[r2SCAN+rVV10] Bi2HgO4 (P21/c): average volume per atom = 17.6 Å³/atom
[r2SCAN meta-GGA] InNbO3 (R3m): average volume per atom = 13.7 Å³/atom
[r2SCAN meta-GGA] KNb8O14 (P-3m1): average volume per atom = 12.1 Å³/atom
[r2SCAN meta-GGA] BeS2Sr (I-42d): average volume per atom = 20.2 Å³/atom
[r2SCAN+U+rVV10] CuMgO10Se2Te2 (P-1): average volume per atom = 13.4 Å³/atom
[r2SCAN meta-GGA] spinel FeS4Sc2: average volume per atom = 20.7 Å³/atom [experiment: volume = 20.82 Å³/atom (diffraction)]
[r2SCAN meta-GGA] B3W (P-3m1): average volume per atom = 8.7 Å³/atom
[r2SCAN meta-GGA] Sc2TiB5 (Cmcm): average volume per atom = 10.2 Å³/atom